At the RPBE level, zinc-blende GaAs (F-43m) (+2% uniaxial strain along [110]) shows a volume of 25.4 Å³/atom. In experiments on unstrained GaAs (F-43m), the volume is 22.59 Å³/atom (diffraction).

According to PBEsol, AgO (I41/a) (+1.5% biaxial strain in the (100) plane) has a volume of 13.3 Å³/atom. Experimentally, unstrained AgO (I41/a) has a volume of 13.31 Å³/atom (diffraction).

According to PBE, fluorite calcium fluoride has a volume of 13.9 Å³/atom. In the lab, it shows a volume of 13.58 Å³/atom (diffraction).

At the GFN1-xTB (tight binding) level, ordered W$_{0.5}$Mo$_{0.5}$Se$_{2}$ (P$\bar{3}$m1) (remark: doubtful: it relaxed to a cell whose proportions differ from the given one's by over 8%) shows a volume of 19.3 Å³/atom.